{"formula": "Bi₃SbSeTe₅", "sg": "R3m, No. 160", "case": "at p = 1 GPa", "xc": "rev-vdW-DF2", "volume [Å³ per atom]": 32.3}
{"formula": "ordered Si₀.₅Sn₀.₅", "sg": "Pm3̄m, No. 221", "xc": "PBEsol", "volume [Å³ per atom]": 20.6}
{"formula": "Sn₂Si₄GeC", "sg": "Pm, No. 6", "case": "at p = 3 GPa", "xc": "PBEsol", "volume [Å³ per atom]": 20.0}
{"formula": "TiCsS₂", "sg": "R3m, No. 160", "xc": "rVV10", "volume [Å³ per atom]": 24.0}
{"formula": "MnRhCu6", "sg": "Fmmm", "xc": "MACE-MPA-0 (machine-learned potential)", "volume [Å³ per atom]": 12.7}
{"formula": "VYSrBaO₆", "sg": "I4̄, No. 82", "xc": "r²SCAN", "volume [Å³ per atom]": 13.7}
{"formula": "Cs₃GeSb₃", "sg": "Cm, No. 8", "xc": "r²SCAN", "volume [Å³ per atom]": 42.9}
{"formula": "WSe2", "sg": "P-6m2", "measured": "WSe2 (P63/mmc): volume = 20.26 Å³/atom (diffraction)", "xc": "GFN1-xTB (tight binding)", "remark": "doubtful: it relaxed to a cell whose proportions differ from the given one's by over 8%", "volume [Å³ per atom]": 19.4}
{"formula": "Si5Se6", "sg": "C2/m", "xc": "PBEsol", "volume [Å³ per atom]": 19.9}
{"formula": "yttrium ruthenate", "sg": "Fd3̄m, No. 227", "case": "uniaxial [001] strain of -0.5%", "xc": "r²SCAN", "volume [Å³ per atom]": 11.9}
{"formula": "ordered GaTe₀.₂₅Se₀.₇₅", "sg": "Cm, No. 8", "case": "uniaxial [010] strain of +1.6%", "xc": "rev-vdW-DF2", "volume [Å³ per atom]": 26.8}
{"formula": "NiAgSn6", "sg": "R-3", "xc": "r²SCAN", "volume [Å³ per atom]": 24.3}
{"formula": "Ag₃Mn₂Hf", "sg": "P4/mmm, No. 123", "xc": "PBEsol", "volume [Å³ per atom]": 16.4}
{"formula": "Ni₅Pd₂Co₅", "sg": "C2/m, No. 12", "case": "-3% isotropic strain within the (010) plane", "xc": "PET-OMat-S (machine-learned potential)", "volume [Å³ per atom]": 11.3}
{"formula": "BaTl2Se2O8", "sg": "R-3m", "xc": "PET-OMAD-S (machine-learned potential)", "volume [Å³ per atom]": 16.8}
{"formula": "cadmium monoxide", "sg": "R3m, No. 160", "measured": "CdO (Fm-3m): volume = 12.94 Å³/atom (diffraction)", "xc": "revTPSS", "volume [Å³ per atom]": 16.7}